First-principles data

Task: estimate the PBEsol+D3(BJ) result for AuI (space group C2/m).
Answer: average volume per atom 31.3 Å³ per atom
As measured, AuI (P42/ncm) has a volume of 32.48 Å³/atom (diffraction).

Task: estimate the BLYP result for K₂Ag₂ZrTe₄ (space group C222).
Answer: average volume per atom 38.2 Å³ per atom

Task: estimate the HSE06+D3 result for Hf₃Se₄Te₂ (space group C2/m).
Answer: average volume per atom 27.5 Å³ per atom

Q: What does r²SCAN+D3(BJ) give for MgSc₃In₂ (space group P3̄m1)?
A: The average volume per atom is 21.9 Å³ per atom.

Task: estimate the r2SCAN meta-GGA result for Ta₃Nb₂Pt (space group Cmmm).
Answer: average volume per atom 17.4 Å³ per atom

Task: estimate the PET-OMAD-S (machine-learned potential) result for Li₂AlPt₃Pd₆ (space group C2/m).
Answer: average volume per atom 14.0 Å³ per atom

Task: estimate the DFT (PBEsol) result for Sr₂Pt₂Al₃ (space group C2/m).
Answer: average volume per atom 21.7 Å³ per atom

Q: What does PET-OMAD-S (machine-learned potential) give for Mg₃SSe₂ (space group Immm)?
A: The average volume per atom is 19.3 Å³ per atom.

Q: What does DFT (PBEsol) give for WO₂ (space group Fm3̄m)?
A: The average volume per atom is 9.7 Å³ per atom.
When WO2 (P21/c) is measured, the volume is 11.09 Å³/atom (diffraction).

Q: What does r2SCAN meta-GGA give for SrTiSb₂ (space group R3̄m)?
A: The average volume per atom is 28.4 Å³ per atom.

Task: estimate the PET-OMat-S (machine-learned potential) result for MnP-type VS.
Answer: average volume per atom 13.6 Å³ per atom
As measured, it has a volume of 14.11 Å³/atom (diffraction).

Task: estimate the DFT (PBEsol) result for V₅Mn₆Si (space group Cmmm).
Answer: average volume per atom 11.3 Å³ per atom